First-principles data

pristine W(110), reaction MoOCl4 → MoOCl3* + Cl* at a full inhibitor layer of pyridine (bound by pyridine → C5H4N* + ½ H2; 4.7 per nm²), 1.48 nm² surface unit cell | optB88-vdW//r2SCAN+rVV10 (remark: not checked against measurements; the inhibitors move aside, over an unknown barrier) | energy of the adsorbed products relative to the separated reactants: -1.19 eV
Ru(0001), with a quarter layer of O in hcp hollows (2×2), C atom (bonded to 2 H, O and C; one of 4 alike) of intact adsorbed Si(OEt)4, coverage 0.99 per nm² | RPBE ΔSCF on r2SCAN+rVV10 geometries (remark: its lab check passed, but had no case like this; the hole is probably overscreened in this small cell) | Fermi-referenced C 1s XPS binding energy calibrated to a single measured peak: 286.30 eV
the first intermediate in the aqueous cleavage of the Si-O bond of Si(OH)3-OHf(OH)3 (a cluster model of a silicate of Hf) by water (helped by H3PO4), 3 further explicit waters, etchant at 1 mol/L, associative path; at this point: adduct | B3LYP-D4/C-PCM | length of the Si–O bond to the leaving group: 1.660 Å
clean c-TaN(100) with a distorted structure, Cl atom (bonded to Al, and to Ta of the surface; one of 2 alike) of intact adsorbed AlCl3, surface coverage 0.65 nm⁻² | r2SCAN ΔSCF on r2SCAN+rVV10 geometries (remark: not checked against measurements; the thin slab distorts; the surface is metastable, as it has a lower form; the slab is probably too thin, so it may be 0.4 eV off) | ΔEB(Cl 2p3/2) relative to Al-bonded Cl in AlCl3 gas with the surface's pre-adsorption work function added: -2.61 eV | initial-state component of the Cl 2p3/2 binding energy shift with respect to Cl bound to Al in gaseous AlCl3, vacuum-referenced by adding the adsorbate-free surface's work function: -0.27 eV | final-state term of ΔBE(Cl 2p3/2) vs. Cl bonded to Al in gas-phase AlCl3, after adding the work function Φ of the adsorbate-free surface: -2.34 eV
0.5 ML O(3-fold hollow)/Mo(110)-(2×1), reacted NF3 (split into N (on Mo) and 3 × F (on Mo)), surface coverage 0.89 nm⁻² | r2SCAN on r2SCAN+rVV10 geometries (remark: other products may be lower) | work function after adsorption: 5.81 eV
Pca2_1 Hf0.5Zr0.5O2:(Y,Sc) with 3.12% Y and 3.12% Sc on the cation sublattice and 1.56% charge-compensating V_O on the O sublattice, no applied stress, one SQS realization with cell contents Hf15Zr15YScO63 | DFT (PBEsol) (remark: not checked against measurements) | average high-frequency dielectric constant ε∞: 5.25
polar orthorhombic (Pca21) HfO2 with V on 3.12% of the cation sites and N on 1.56% of the anion sites, stress-free cell, one SQS of composition Hf31VO63N, uniform +P to -P reversal, polar ↔ spacer layers | r2SCAN meta-GGA (remark: not checked against measurements) | energy barrier for polarization reversal: 53.2 meV per formula unit | energy of the switched state relative to the initial state, with the dopant sites unchanged: 9.9 meV per formula unit | Psp (half the switching charge along c): 48.9 μC/cm²
hydroxylated α-cristobalite SiO2(101) with 4.9 single silanols per nm², reaction O-Si(nPr)(OMe)2* + H2O → O-Si(nPr)(OH)(OMe)* + MeOH (co-reactant's ligand exchange; following O-H* + Si(nPr)(OMe)3 → O-Si(nPr)(OMe)2* + MeOH; the grafted Si is bonded to one O of the surface), surface cell area 1.63 nm² | HSE06-D3(BJ)//r2SCAN+rVV10 (remark: not checked against measurements) | reactant adsorption energy (negative if bound): -0.71 eV | reaction energy with both reactants and products at infinite separation: 0.14 eV | energy of reaction from isolated reactants to isolated products, at the best site identified: -0.03 eV | reaction energy from separated reactants to adsorbed products, before desorption: -0.41 eV | energy required to desorb the gaseous product: 0.55 eV
monoclinic P21/c Hf0.5Zr0.5O2 doped with 6.25% Ge on the cation sites, epitaxially strained to the (111) plane of the polar phase at +1% biaxial strain, in its own lowest-energy orientation, single Hf15Zr15Ge2O64 SQS | DFT-LDA (remark: not checked against measurements; the monoclinic phase is strongly distorted) | relative energy with respect to the ferroelectric Pca2_1 film: 47.7 meV per formula unit
intermediate in the aqueous cleavage of the Ge-O bond of GeH2(GeH3)-OH (a cluster model of germanium) by HCl, 3 further explicit waters, etchant at 1 mol/L, its parts already together, associative path; at this point: adduct | ωB97M-V/SMD//B3LYP-D4 | Wiberg bond index of the Ge–O bond to the leaving group: 0.22 | IAO partial charge of the central Ge: 0.52 e | leaving-oxygen IAO charge: -0.74 e | bond order (Wiberg) of the new Ge–Cl linkage: 0.57
reaction H2* + Cl* → HCl* + H* on Si-terminated C49-TiSi2(021) (axes a < c < b) | r2SCAN+rVV10//rev-vdW-DF2 (remark: the same calculation in rev-vdW-DF2 missed its lab check) | ETS − EIS, with the reactants adsorbed separately as the initial state: 1.47 eV
CH2CCHCCH adsorbed on Al/Ir-terminated IrAl(110) | detailed balance with unit sticking on RPBE//rev-vdW-DF2 (remark: the same calculation in rev-vdW-DF2 missed its lab check on binding energies) | log₁₀ of the desorption rate coefficient in s⁻¹ at 200 °C: -2.6 | log₁₀ of the desorption rate coefficient in s⁻¹ at 300 °C: 1.4 | log₁₀ of the desorption rate coefficient in s⁻¹ at 400 °C: 4.2
pristine Cu(111), reaction Si(nBu)(OH)3 → C4H11O3Si* + H* (by O-H scission; Si(nBu)(OH)3 = butyltrihydroxysilane), 0.88 nm² surface unit cell | optB88-vdW//r2SCAN+rVV10 (remark: r2SCAN+rVV10 missed its lab check on barriers; crowded by its periodic images) | Ea from the adsorbed state: 1.03 eV | ΔE‡ relative to the separated reactants: 0.03 eV
non-crystalline In-Zn oxide of metal composition In:Zn = 2:1, O atom (bonded to 3 In and 1 Zn; 3.18 Å from the defect) at an O vacancy (charge +2; the missing O was bonded to 3 In; nearest metals In at 2.2 Å, In at 2.2 Å, In at 2.8 Å, In at 3.3 Å and In at 3.6 Å) | r2SCAN meta-GGA (remark: such values missed their lab check; a learned potential made the glass; includes a lasting rearrangement of the glass) | C_Q (e²qQ/h) of ¹⁷O: -1.92 MHz | quadrupolar asymmetry parameter ηQ: 0.88
HI adsorbed on Si0.5Ge0.5(100)-(2×1), with one H on each dimer atom, coverage 0.82 per nm², intact | r2SCAN+rVV10 (remark: one random arrangement of the alloy) | shortest intermolecular-type (nonbonded) H···H distance, adsorbed species to surface: 1.82 Å | largest I-H bond length change, adsorbed minus free molecule: 0.014 Å
amorphous InGaZnO4 of low density (4.75 g/cm³), In atom (neighbours O at 2.06, 2.18, 2.25 and 2.32 Å; H at 1.72 Å; nearest metal Zn at 3.11 Å; 1.72 Å from the defect) at interstitial H (charge -1; as H on metal; nearest metals In at 1.7 Å, Zn at 3.2 Å, Ga at 3.4 Å, Ga at 3.7 Å and Zn at 3.8 Å) | r2SCAN ΔSCF (remark: not checked against measurements; a learned potential made the glass; usually not the lowest form at this charge; without the cell's charged background, about 0.2 eV higher per unit of positive charge) | ΔEB(In 3d) with respect to the pristine-film In average: -0.45 eV
surface-hydroxylated bixbyite-structured In2O3(111) bearing 3.4 bridge-bonded OH per nm², surface In atom (bonded to 5 O; 1.5 Å below the adsorbate-free surface's top heavy atom) beside the adsorbed product of the step O-H* + Hf(NEtMe)4 → O-Hf(NEtMe)3* + HNEtMe, surface coverage 0.56 nm⁻² | PBEsol ΔSCF on r2SCAN+rVV10 geometries (remark: its lab check passed, but had no case like this; its calibration, in a metal, may not carry over; the product may have lower forms; less sure, as electrons probably drifted into a level that the hole pulls down) | In 3d5/2 BE (vs. E_vac of the adsorbate-free surface, one-point calibration to experiment): 448.55 eV
B2 RuGa | DFT (PBEsol) | lattice parameter a: 2.990 Å [lab value: a = 3.01 Å (diffraction)]
gas-phase reaction CH3CH(CH3)NH2 → CH3CHCH2 + NH3 | r2SCAN-D4//PBE0-D3(BJ) (remark: the same calculation in ωB97M-V missed its lab check on main-group barriers) | ΔH‡_298 (single step): 275.6 kJ/mol
adsorbed N atoms on the Si-terminated RhSi(011) facet, MnP prototype, axis order b < a < c, 1.58 nm² surface supercell | r2SCAN+rVV10//rev-vdW-DF2 (remark: not checked against measurements; the surface itself rearranges; at best metastable in rev-vdW-DF2; lies above a mixture of thinner and denser layers in rev-vdW-DF2; may be too high, as it was run without spin) | average formation energy per adsorbed species at 7.6 per square nanometre, relative to N2 in the gas phase: 0.46 eV
an antiparallel bilayer of GaSe-type AlS on H-MoTe2 in AbA AccA stacking, sites lettered from the bottom, anions in capitals, strained to a common lattice | HSE06-D3(BJ) on r2SCAN+rVV10 geometries (remark: not checked against measurements; sensitive to the layer spacing, which this method didn't relax) | energy relative to AbA BaaB stacking: 109.61 meV per unit cell
Ca1 Si1 in Cmcm, No. 63 | RPBE (remark: not checked against measurements) | Schottky formation energy per f.u. (isolated vacancies): 2.46 eV | antisite pair formation energy (non-interacting defects): 5.13 eV | Ca Frenkel defect formation energy per pair, non-interacting limit: 4.97 eV | Si Frenkel defect formation energy per pair, non-interacting limit: 3.58 eV
isolated neutral Al–In diatomic system, collision treated classically, repulsive wall only, lowest state found, as a function of relative translational energy | scalar-relativistic PBE0 (remark: not checked against measurements) | momentum-transfer cross section at 100 eV: 3.79 Å² | momentum-transfer cross section at 300 eV: 2.31 Å² | momentum-transfer cross section at 1000 eV: 1.15 Å² | momentum-transfer cross section at 3000 eV: 0.549 Å²
gas-phase reaction [BaEt2]2 → 2 BaEt2 | ωB97M-V//PBE0-D3(BJ) (remark: not checked against measurements) | ΔH_diss at 298 K: 216.0 kJ/mol | Gibbs free energy change of the reaction at 298 K and 1 bar: 153 kJ/mol | Gibbs free energy change of the reaction at 500 K and 1 bar: 112 kJ/mol | Gibbs free energy change of the reaction at 700 K and 1 bar: 72 kJ/mol